| crystal | symmetry | case | functional | remark | result | measured |
|---|---|---|---|---|---|---|
| tetragonal yttrium nickel borocarbide (YNi₂B₂C) | I4/mmm | (100) facet, 5.3 Å thick layer | DFT (PBEsol) | - | average nearest-neighbour interatomic distance 1.821 Å; slab thickness between the outermost nuclei 3.706 Å; min. internuclear distance 1.451 Å | - |
| B1 cadmium oxide (001) surface | - | 11.8 Å thick layer | RPBE | doubtful | WF 4.72 eV | - |
| Cd3SeTe2 | Cm | - | DFT (r2SCAN) | - | average volume per atom 33.1 Å^3/atom | - |
| alpha′-Ag₃In | Pm3̄m | neutral O in an interstitial position, simulation box of 32 atoms | DFT (r2SCAN) | doubtful | DOS near E_F (about ±0.4 eV) 0.267 states/eV per atom | - |
| tetragonal MgHfN₂ (110) surface | I4̄2d | 6.9 Å thick layer | HSE06@PBE | - | calculated E_g^dir 2.250 eV | - |
| tetragonal ferrous chloride (FeCl₂) | P4₂/mnm | - | DFT (PBE) | not the ground state; doubtful | DOS near E_F (about ±0.2 eV) 1.137 states/eV per atom | - |
| rosiaite (lead metaantimonate) | - | - | HSE06@PBE | - | calculated E_g^dir 3.534 eV | - |
| germanium (Ge) | - | - | DFT (PBE) | - | average volume per atom 24.2 Å^3/atom | volume = 22.63 Å³/atom (298 K, diffraction) |
| thortveitite (scandium disilicate) | C2/m | - | PW91 | - | average volume per atom 11.7 Å^3/atom | volume = 11.47 Å³/atom (diffraction) |
| Cd4Te3S | P-43m | - | DFT (PBEsol) | - | isotropic shear modulus μ (Hill approximation) 14.60 GPa; Hill-averaged Young's modulus 39.60 GPa; E_mix (ref. CdTe and CdS, both F4̄3m) 25.75 meV per atom; ν (Hill average) 0.356; polycrystalline longitudinal sound velocity 3.393 km s⁻¹; transverse sound velocity v_t of the polycrystalline aggregate 1.605 km s⁻¹ | - |
| titanium dioxide-II (010) surface | - | 5.6 Å thick layer | DFT (PBE) | - | EA 4.62 eV | TiO2 (rutile, P42/mnm): electron affinity = 3.9 eV (approximate) |
| Ni3S2 | R32 | (0001) surface, 4.8 Å film | RPBE | doubtful: it includes the strain energy of another functional's geometry | surface energy σ 0.98 J/m² | - |
| cubic Rh₂As | Fm3̄m | P dopant on an As site, site fraction 1/8 | r2SCAN+rVV10 | - | DOS near E_F (about ±0.4 eV) 0.365 states/eV per atom | - |
| hexagonal BiTaN₂S | P6̄m2 | Pb dopant on a Bi site, site fraction 1/6 | SevenNet-l3i5 (machine-learned potential) | - | substitutional energy 0.11 eV | - |
| rhombohedral WSTe | R3m | nanosheet, 1L | vdW-DF | doubtful | EA 3.05 eV | - |
| tetragonal In₅P₃As₂ (100) surface | I4̄m2 | 8.4 Å thick layer | DFT (PBE) | - | valence band maximum below the vacuum level 5.04 eV | - |
| tetragonal CaBeTiPb₂ | P4/nmm | - | SevenNet-0 (machine-learned potential) | - | c44 14.61 GPa; ν (Hill average) 0.398 | - |
| rhombohedral MgY₂ | R32 | - | DFT (PBEsol) | - | DOS near E_F (about ±0.4 eV) 1.295 states/eV per atom | - |
| trigonal gallium antimonide (GaSb) | P3m1 | neutral Sb vacancy defect, 36-site supercell, μ_Sb at the Sb-rich limit | DFT (PBEsol) | doubtful | formation enthalpy 2.57 eV | - |
| orthorhombic CoPt₂Cu | Pmmm | - | DFT (PBEsol) | - | DOS near E_F (about ±0.4 eV) 0.951 states/eV per atom; spin polarization near E_F -47.29 %; largest local spin magnetic moment μ_spin 1.989 Bohr magnetons; isotropic shear modulus μ (Hill approximation) 98.84 GPa; Hill-averaged Young's modulus 260.5 GPa; ν (Hill average) 0.318 | - |
| Y2HfSiO7 | Cm | neutral Hf interstitial, 33-atom cell, from the pure elements | BLYP | doubtful: it includes the strain energy of another functional's geometry | formation enthalpy 5.12 eV | - |
| thortveitite-type cadmium pyrovanadate | - | - | HSEsol | - | calculated E_gap 3.79 eV | - |
| hexagonal nickel selenide (101̄0) surface | P6₃/mmc | 12.6 Å thick layer | DFT (r2SCAN) | - | WF 5.21 eV | - |
| monoclinic InGaPAs (010) surface | Pm | 14.2 Å thick layer | HSE06@PBE | - | calculated E_g^dir 1.601 eV | - |